Simulation summary

compound	symmetry	functional	cell volume per atom [A^3/atom]	observed
In19As14Te7	P31m	r2SCAN+rVV10	30.6	-
W23Re3GeAs	P4mm	r²SCAN	15.7	-
PdCu2Be6	I4/mmm	r2SCAN+rVV10	9.4	-
MnSc2Mo2O12	Pbcn	r²SCAN	17.2	-
MgFe5O9	P2_1/c	r2SCAN+U	10.1	-
BaMgPbAs2	R-3m	rev-vdW-DF2	29.5	-
Ga12O17	C2/m	r²SCAN	10.8	-
Y4TaN5	I4	r2SCAN+rVV10	13.6	-
LiCuMg10Zn16Te27	R3m	r²SCAN	29.9	-
Ni2O3	R-3	r²SCAN	8.9	-
MnB	Cmcm	PBEsol	8.1	MnB (Pnma): volume = 8.59 Å³/atom (300 K, diffraction)
Tm6Ni3Zn2	I4/mmm	r²SCAN	20.2	-
K2YHfAu4	P4/mmm	PBEsol	24.9	-
KBa3Si5B7O24	P3	r²SCAN	11.7	-
MgSb2S4	C2/m	r²SCAN	26.8	-
NaMoSeS	P-1	r2SCAN+rVV10	18.5	-
Rh5HgSn6	P4/mmm	r²SCAN	18.8	-
Ba2Gd5Bi2Te5	I4/mmm	r²SCAN	34.4	-
beta-SO3	-	r²SCAN	13.9	volume = 13.78 Å³/atom (diffraction)
SrZn2(AsO4)2	P21/c	r²SCAN	14.9	volume = 14.89 Å³/atom (diffraction)
KSrSc6Au8Ge8	P3	r²SCAN	20.1	-
KIn3Cr2V2Cl12	C2	r²SCAN	24.3	-
Gd2YAl3Si2O10N2	I4_1/a	r²SCAN	10.9	-
GdY2Sc3O6(O2)3	P1	r²SCAN	11.8	-
Rb17Na6InAl8F48	Fm-3m	r²SCAN	15.1	-
WSi2P4	P2_1/m	r²SCAN	19.2	-
CsNbN2	I-42d	r²SCAN	21.2	-
scheelite-type SrWO4	-	r²SCAN	14.7	-
Co4Al2CAs	P4mm	r²SCAN	11.5	-
Sc8InSe6S6	C2/m	r²SCAN	22.3	-
Ac2Se3	I-42d	HSE06	30.9	-
PbTiSnO6	P4_2nm	r2SCAN+rVV10	12.0	-